Task: estimate the PBE+D3(BJ) result for TiAsCl (P3m1) (at a (0001) biaxial strain of +1%).
Answer: lattice constant a 3.492 Å and lattice constant c 5.870 Å

Task: estimate the HSE06 hybrid DFT result for Pb4S3Se (R-3m).
Answer: calculated smallest direct gap 0.958 eV

Q: What does GGA-PBE give for Li2TaNbO6 (I4mm) (remark: doubtful: it includes the strain energy of another functional's geometry)?
A: The energy of mixing from LiNbO3 and LiTaO3 in the P4mm structure is 3.134 meV/atom.

Q: What does GGA-PBE give for the (11-20) TlIn2P3 surface (P3m1) (8.4 Å thick layer)?
A: The electron affinity is 3.99 eV.

Task: estimate the PET-OMAD-S (machine-learned potential) result for Sn2Si3Ge (Cm).
Answer: shear modulus (Hill average) 31.12 GPa, Young's modulus (Hill average) 80.15 GPa, highest zone-centre vibration of the computed cell 451.9 cm⁻¹ and energy of mixing from SnSi2 and SnGe2 in the C2/m structure 3.745 meV/atom

Q: What does GGA-PBEsol give for ScAl3O6 (Cm)?
A: The volume is 9.6 Å³/atom.

Q: What does HSE03 give for a two-dimensional crystal of SnSSe (P3m1) (layer count 1) (remark: doubtful)?
A: The electron affinity is 5.24 eV.

Task: estimate the LAK result for Bi at the Ti position (Bi_Ti) (site 3 of 3) in TiSiC2 (P3m1) (1 in every 9 substituted) (remark: doubtful: it includes the strain energy of another functional's geometry).
Answer: substitution energy 4.98 eV

Task: estimate the GGA-PBEsol result for Si3C2Ge (P21).
Answer: density of states within about 0.4 eV of the Fermi level 0.177 states/eV per atom

Q: What does mBJ give for Zn3Al2O6 (Cm)?
A: The calculated band gap is 3.07 eV.

Task: estimate the GGA-PBEsol result for the (110) CeHfN2 surface (P4/mmm) (4.8 Å thick layer).
Answer: density of states within about 0.2 eV of the Fermi level 1.186 states/eV per atom

Task: estimate the GGA-PBEsol result for a film, in (010) orientation, of Ca2SnGe (about 9 Å thick, orientation given in the ordered crystal's axes, with barium in place of the outermost calcium).
Answer: calculated band gap 0.00 eV

Task: estimate the GGA-PBEsol result for the (110) surface of GeNiSi (F-43m) (7.9 Å film).
Answer: work function 4.75 eV

Q: What does GGA-PBE give for Pd3IrPt2Ge3 (Pm)?
A: The calculated band gap is 0.00 eV.

Task: estimate the GGA-PBEsol result for Ti at the Nb position (Ti_Nb) (site 2 of 2) in Nb3Sb (P42/mmc) (4.17% Ti doping, -1.6% biaxial strain in the (001) plane).
Answer: lattice constant a 5.151 Å, lattice constant c 5.287 Å, mean distance from the doped site to its 14 nearest neighbours 3.008 Å and change in volume per atom -0.162 %

Q: What does SevenNet-0 (machine-learned potential) give for CaAgP (P-62m)?
A: The bulk modulus is 68 GPa.

Task: estimate the GGA-PBE result for KRbH2 (P4/mmm).
Answer: volume 25.7 Å³/atom

Q: What does GGA-PBEsol give for Li2Sr6SbAsO12 (R-3)?
A: The static dielectric constant is 13.8.

Q: What does DFT-LDA give for Pb at the Sc position (Pb_Sc) in ScZnInO4 (R3m) (1 in every 4 substituted)?
A: The calculated widest gap near the Fermi level is 0.549 eV and the calculated gap between filled and empty levels is 0.000 eV.

Q: What does rVV10 give for the (001) NiSi surface (Pmmn) (14.0 Å thick layer) (remark: doubtful: it includes the strain energy of another functional's geometry)?
A: The surface energy is 1.84 J/m2.

Task: estimate the r2SCAN meta-GGA result for the (110) surface of PbGe (F-43m) (9.1 Å film) (remark: doubtful: it includes the strain energy of another functional's geometry).
Answer: surface energy 0.60 J/m2

Experiment gives Si0.5Ge0.5 (alloy, amorphous) an optical gap of 1.45 eV (film, hydrogenated a-Si,Ge:H, about 50 at.% Ge, glow discharge, Tauc plot).
Q: What does HSE06 hybrid DFT give for the (100) SiGe surface (Pnma) (H-terminated 16.3 Å slab)?
A: The calculated band gap is 1.15 eV.

Q: What does r2SCAN meta-GGA give for Bi at the Te position (Bi_Te) (next to 2 Ga) in AlGaS2Te (Imm2) (1 in every 6 substituted)?
A: The lattice constant a is 7.088 Å, the lattice constant b is 7.178 Å, the lattice constant c is 10.18 Å, the mean distance from the doped site to its 2 nearest neighbours is 2.706 Å and the change in volume per atom is 0.295 %.

Task: estimate the PBE0@PBE result for the (11-20) CdZnS2 surface (P3m1) (3.9 Å thick layer).
Answer: calculated smallest direct gap 4.500 eV

In the lab, CoS2 (Pa-3) shows a band gap of 0 eV (a metal, no gap).
Task: estimate the HSEsol result for pyrite CoS2.
Answer: calculated band gap 0.00 eV

Experimentally, the (001) surface of Fe (Im-3m) has a work function of 4.67 eV ((001) face).
Task: estimate the r2SCAN meta-GGA result for the (001) bcc Fe surface (8.5 Å thick layer).
Answer: work function 3.76 eV

Task: estimate the optB88-vdW result for the (110) B2 TiZn surface (10.9 Å thick layer).
Answer: work function 4.61 eV

Q: What does DFT-LDA give for the (111) cubic Ag2O surface (Pn-3m) (8.1 Å thick layer) (remark: doubtful: it includes the strain energy of another functional's geometry)?
A: The surface energy is 0.74 J/m2.

Task: estimate the r²SCAN+rVV10+SOC result for a neutral P-on-In antisite defect (P_In) (site 5 of 5) in In5P3Sb2 (Cm) (30-atom supercell, referenced to the pure elements) (remark: doubtful: it includes the strain energy of another functional's geometry).
Answer: formation energy 2.72 eV

Task: estimate the RPBE result for Ge2Sn5Si (R3m).
Answer: calculated band gap 0.00 eV

Q: What does GGA-PBEsol give for Se at the Cl position (Se_Cl) (4-fold site) in Rb3Cr2Cl9 (P63/mmc) (1 in every 18 substituted)?
A: The calculated widest gap near the Fermi level is 1.047 eV and the calculated gap between filled and empty levels is 0.252 eV.

Q: What does HSE06@PBE give for a two-dimensional crystal of WSSe (R3m) (3-layer) (remark: doubtful)?
A: The electron affinity is 2.97 eV.